First-principles data

Ti2NbV2Fe (C2/m), -4.5% biaxial strain in the (100) plane, other dimensions held by r²SCAN (remark: doubtful: the average over energy may be far from the value at the Fermi level itself, and can even change the other way) => mean density of states in a window of roughly ±0.2 eV centred on EF 0.751 states/eV per atom
MoB3 (R-3m, No. 166), +0.8% biaxial strain in the (0001) plane by HSE12s (remark: without LO-TO splitting) => top zone-centre optical mode 963 cm⁻¹
AlGa5P2As4 (R3, No. 146), +3.6% uniaxial strain along [1-100] by GFN1-xTB (tight binding) => E_strain 7.437 meV atom⁻¹, uniaxial normal stress (compression negative) 2.815 GPa
akimotoite (MgSiO3) (R-3, No. 148) by PBEsol (remark: without LO-TO splitting) => top zone-centre optical mode 776 cm⁻¹; vs experiment: highest zone-centre phonon = 802 cm⁻¹ (powder, 293 K, Raman spectroscopy)
BAsO4 (F-43m), on the lattice of BNbO4 by HSE06 => computed energy band gap 3.50 eV
Ca4P2ClBr (P2/m) by PBEsol => formation energy from the elements -1.68 eV atom⁻¹
Pd2La2GeAs (P-6m2, No. 187), at 2 GPa by HSE06 => mean atomic volume 22.3 Å^3/atom
IrRuGe2 (P4/mmm, No. 123), on the lattice of RuNiGe2 by PBEsol => computed energy band gap 0.00 eV
MgSr2Sb2 (Cmc21, No. 36) by PET-OMat-S (machine-learned potential) (remark: without LO-TO splitting) => top zone-centre optical mode 240 cm⁻¹
AlAgNiTi (F-43m, No. 216), at 8 GPa by SCAN => mean density of states in a window of roughly ±0.2 eV centred on EF 0.499 states/eV per atom, avg. Fermi velocity vF 3.714 10⁵ m/s
NiPdIn2 (P4/mmm, No. 123), on the lattice of Mg2PdNi by SCAN => magnetization M 0.00 Bohr magnetons per atom
Lu2Ir3Ga (R-3m) by r²SCAN => mean density of states in a window of roughly ±0.2 eV centred on EF 0.532 states/eV per atom, direction-averaged ωp 4.151 eV, in-plane Drude plasma frequency 3.312 eV, Drude ħω_p (c-axis component) 5.454 eV, directionally averaged resistivity–mean free path product 14.17 10⁻¹⁶ Ω m², (ρλ)_ab 19.51 10⁻¹⁶ Ω m²